{"compound": "Li6Al5H5", "space_group": "No. 166", "system": "wavelength: 633, thickness: 10", "method": "r2SCAN+rVV10, for the best-conducting or the mean polarisation", "lowest plasmon energy for the electric field along the most conductive direction or averaged over directions [eV]": 15.24}
{"compound": "PbF2", "space_group": "No. 225", "experiment": "density = 7.79 g/cm³ (fluorite, 300 K, X-ray density); PbF2 (PbCl2 type, Pnma): cohesive energy = 244.2 kcal/mol", "method": "r2SCAN+rVV10", "ρ_calc [g/cm³]": 7.96, "decomposition energy (negative if stable) [meV per atom]": 13, "cohesive energy of the solid [eV atom⁻¹]": 4.20}
{"compound": "Nb5Ga3", "space_group": "No. 140", "method": "DFT (r2SCAN)", "average interband ε_2 from 800 to 2500 nm": 39.7, "volume-normalized absorption cross-section of a small spherical particle in water, averaged over λ = 700–1350 nm [μm² per μm³]": 4.4, "volume-normalized absorption cross-section of a small spherical particle in water, averaged over λ = 400–700 nm [μm² per μm³]": 11.5}
{"compound": "Hf(CN2)2", "space_group": "No. 13", "method": "r2SCAN+rVV10", "formation enthalpy [eV atom⁻¹]": -0.58}
{"compound": "CsNaSn2P2", "space_group": "P-3m1", "method": "optB88-vdW", "formation enthalpy [eV atom⁻¹]": -0.36}
{"compound": "AgAuTe", "space_group": "No. 21", "method": "r2SCAN+rVV10", "formation enthalpy [eV atom⁻¹]": -0.04}
{"compound": "K2AgAsCl6", "space_group": "No. 225", "method": "DFT (r2SCAN)", "m_e* [m₀]": 0.35}
{"compound": "LuCl3", "space_group": "No. 176", "method": "r2SCAN+rVV10", "average volume per atom [Å3/atom]": 24.1}
{"compound": "K2PtAs2", "space_group": "No. 63", "method": "DFT (r2SCAN)", "ε_∞": 8.19, "lowest Γ-point optical vibrational wavenumber [1/cm]": 24, "max. Gamma-point phonon frequency (incl. LO/TO splitting) [1/cm]": 290}
{"compound": "VCo3B4", "space_group": "No. 25", "method": "DFT (r2SCAN)", "magnetic moment per atom [μ_B/atom]": 0.00}
{"compound": "LiSrP", "space_group": "No. 194", "method": "r2SCAN, of the electrons alone", "refractive index n": 2.641, "birefringence": 0.240}
{"compound": "LiTaB4", "space_group": "No. 191", "method": "DFT (r2SCAN)", "formation enthalpy [eV atom⁻¹]": -0.54}
{"compound": "CaAl2Si2", "space_group": "No. 164", "experiment": "band gap = 0 eV (CaAl2Si2 type, a metal, no gap)", "method": "r2SCAN+rVV10", "calculated bandgap energy [eV]": 0.00}
{"compound": "ordered Rb0.5K0.5F3", "space_group": "No. 97", "method": "G0W0 with spin-orbit coupling", "calculated bandgap energy [eV]": 6.85}
{"compound": "RaPb2F6", "space_group": "No. 71", "method": "DFT (r2SCAN)", "ε_∞": 2.87}
{"compound": "AgHCO3", "space_group": "No. 2", "method": "r2SCAN+D4", "m_e* [m₀]": 1.21}
{"compound": "ordered Mg0.5Zn0.5O", "space_group": "No. 166", "experiment": "Mg0.5Zn0.5O (alloy, P63mc): band gap = 4.5 eV (film)", "method": "hybrid DFT (HSE06)", "calculated direct gap E_g^dir [eV]": 4.11}
{"compound": "CaIrSn2", "space_group": "No. 63", "method": "anisotropic Eliashberg theory in PBEsol", "anisotropic Eliashberg T_c [K]": 0.0}
{"compound": "K2AuScI6", "space_group": "No. 123", "method": "DD-RSH-CAM with spin-orbit coupling", "calculated difference between the lowest direct and fundamental band gaps (E_dir − E_g) in DD-RSH-CAM [eV]": 0.89}
{"compound": "Li2ZnF4", "space_group": "No. 12", "method": "r2SCAN+rVV10", "formation enthalpy [eV atom⁻¹]": -2.92}
{"compound": "BaPd3Tl2", "space_group": "No. 183", "method": "isotropic Eliashberg theory in PBEsol", "superconducting critical temperature T_c from the isotropic Eliashberg equations [K]": 0.0}
{"compound": "WO2", "space_group": "No. 194", "experiment": "WO2 (monoclinic, P21/c): density = 10.82 g/cm³ (X-ray density)", "method": "HSE06+D3", "calculated direct gap E_g^dir [eV]": 2.38, "ρ_calc [g/cm³]": 10.84, "decomposition energy (negative if stable) [meV per atom]": 46}
{"compound": "Ta2Mn3NiH3", "space_group": "No. 160", "method": "a learned potential, which relaxed it where DFT didn't", "MLIP-optimized volume [Å3/atom]": 9.73, "formation energy from geometry optimization with a machine learning interatomic potential alone [eV atom⁻¹]": -0.032, "MLIP hull distance at the MLIP-optimized geometry [meV per atom]": 109}
{"compound": "Cs2TlSbCl6", "space_group": "Fm-3m", "method": "hybrid DFT (HSE06)", "calculated bandgap energy [eV]": 2.25}